FeO2Cl (C2/m) by PBEsol (remark: doubtful) → mean atomic volume 12.2 Å³/atom
BaAuGa (Pnma, No. 62) by SevenNet-l3i5 (machine-learned potential) (remark: doubtful: it relaxed to a cell whose proportions differ from the given one's by over 8%) → mean atomic volume 27.5 Å³/atom
KTlMnSnI6 (R3, No. 146) by PBEsol → harmonic average of the effective mass of holes over crystal directions 0.397 m_e, max. atomic spin moment ms 4.172 μB
PNO2Br6 (C2/m) by LDA → mean atomic volume 22.5 Å³/atom
Nb2ZrSeTe5 (P3m1), +1.2% biaxial strain in the (0001) plane by vdW-DF-cx → density of states within about 0.2 eV of the Fermi energy 0.680 states/eV per atom
Pb2Sn2HgTe5 (P1, No. 1) by PET-OMAD-S (machine-learned potential) → heat of formation -0.27 eV per atom
C6H7N3OS (P21/c, No. 14), at 2 gigapascals by rVV10 → mean atomic volume 9.3 Å³/atom; vs expt.: C6H7N3OS (P21/c) at ambient pressure: volume = 10.88 Å³/atom (293 K, diffraction)
RuCo2GeSi2 (Amm2) by r2SCAN → mean atomic volume 11.8 Å³/atom